formula, symmetry, system, functional, remark, electron affinity (EA) [eV], experiment
rock-salt lead(II) telluride, -, "(110)-oriented surface, 13.7 Å thin film", HSE06@PBE, -, 3.8, PbTe (Fm-3m): electron affinity 4.6 eV (photoemission)
ordered ScSbS1.5Te1.5, -, free-standing 2D crystal, PBEsol, doubtful, 4.8, -
BN, F-43m, "(110) surface, 10.2 Å film", vdW-DF-cx, -, 4.3, "BN (cubic, F-43m): electron affinity -0.3 eV"
ordered Ge0.25Si0.75, Pmn21, "(100)-oriented surface, 3.9 Å thick hydrogen-passivated film", LDA, -, 2.9, -
diamond cubic silicon, -, "(110)-oriented surface, 5.8 Å thick hydrogen-passivated film", revTPSS, -, 3.4, -
ordered Cd0.5Zn0.5Se, R3m, "(11-20)-oriented surface, 4.1 Å thin film", HSE06@PBE, -, 3.4, -
copper gallium disulfide, P3m1, "(11-20)-oriented surface, 5.7 Å thin film", PBE, -, 4.3, -
SnGeO4, -, "(001) film, about 8 Å thick ({101} on the underlying tetragonal axes), with S for the outermost O", HSE06, -, 5.6, -
2H-CuScO2, P63/mmc, "(11-20) surface, 4.9 Å film", PBE, -, 2.2, -
Ge2N2O, -, "film, in (110) orientation,, ≈9 Å thick, N → As substitution at the outermost N sites", r²SCAN, -, 5.1, -
ordered AlP0.5As0.5, R3m, "(11-20)-oriented surface, 7.9 Å thin film", HSE03, -, 4.1, -
In2SbBi, -, "(11-20) film, about 7 Å thick ({110} on the underlying cubic axes), with As for the outermost Bi", rSCAN, -, 4.4, -
Sb2SSeTe, R3m, "free-standing 2D crystal, number of layers: 1", PBE+D3(BJ), doubtful, 4.4, -
ordered Si0.5Ge0.25Sn0.25, R3m, "(11-20)-oriented surface, 6.1 Å thick hydrogen-passivated film", PBEsol, -, 3.3, -
HfMoN2O2, C2/m, "(110) surface, 7.5 Å film", PBEsol, -, 4.9, -
B3 beryllium telluride, -, "(110)-oriented surface, 9.9 Å thin film", PBE, -, 3.7, -